Simulation summary

Li3Fe3Sb2O12 (P1)
functional: DFT (r2SCAN)
remark: the magnetic order is undecided
largest site-resolved magnetic moment: 3.79 Bohr magnetons
Js: 0.17 T
ferromagnetic stabilization energy relative to the lowest competing magnetic order: -110 meV per magnetic atom

Cl2 Cs1 F2 In1 (P4/mmm)
functional: hybrid DFT (HSE06)
formation energy per atom: -2.20 eV/atom

B4 Lu1 O12 Sc3 (R32)
functional: DFT (PBE)
volume per atom: 10.7 Å3/atom

Li3 Lu1 O3 (R-3c)
functional: hybrid DFT (HSE06)
computed band gap: 4.40 eV

RbTaO3 (Pm-3m)
functional: hybrid DFT (HSE06)
formation energy per atom: -2.63 eV/atom

Ag1 K3 O8 P2 (C2/m)
functional: DFT (r2SCAN)
volume per atom: 14.2 Å3/atom

CdI2-type YbI2 (P-3m1)
functional: DFT (PBE)
magnetic moment: 0.00 μB/atom

Fe12 Sb1 Sn3 (P-6m2)
functional: DFT (r2SCAN)
largest site-resolved magnetic moment: 2.79 Bohr magnetons
Js: 1.64 T
modulus of the electron spin polarization P(EF): 39 %
ferromagnetic stabilization energy relative to the lowest competing magnetic order: 50 meV per magnetic atom

B1 Li1 O6 Si2 (C2)
functional: r²SCAN+rVV10
volume per atom: 10.3 Å3/atom
measured: B1 Li1 O6 Si2 (P21): volume = 11.12 Å³/atom (diffraction)

Na2CuFe2O6 (C2), element: Fe
functional: PBEsol+U+V (U and V by linear response)
PBEsol+U+V band gap: 0.77 eV

Cs1 Fr1 Se2 (R3m)
functional: DFT (r2SCAN)
density ρ: 4.38 g/cm³
ΔE vs. competing phases: 56 meV/atom

Na2 O4 Zn3 (C2/m)
functional: DFT (r2SCAN)
bulk modulus K: 87 GPa

rhodochrosite (manganous carbonate) (R-3c)
functional: r²SCAN+U+rVV10
largest site-resolved magnetic moment: 4.29 Bohr magnetons
Js: 0.00 T
ferromagnetic stabilization energy relative to the lowest competing magnetic order: -12 meV per magnetic atom
measured: ordered moment = 5 μB (calcite, for Mn)

Cs2BaCaSb2 (P4/nmm)
functional: r²SCAN+rVV10
magnetic moment: 0.00 μB/atom

ordered HgSe0.25S0.75 (Pm), gap: HSE06, wavelength: 589, thickness: 500
functional: PBE with spin-orbit coupling, by independent particles and with the shift to HSE06's gap, at long wavelengths
index of refraction n(λ → ∞) at the independent-particle level with spin-orbit effects: 2.71
static birefringence Δn (IPA, with SOC): 0.505

B3 C13 Y4 (Pm)
functional: DFT (PBE)
volume per atom: 10.0 Å3/atom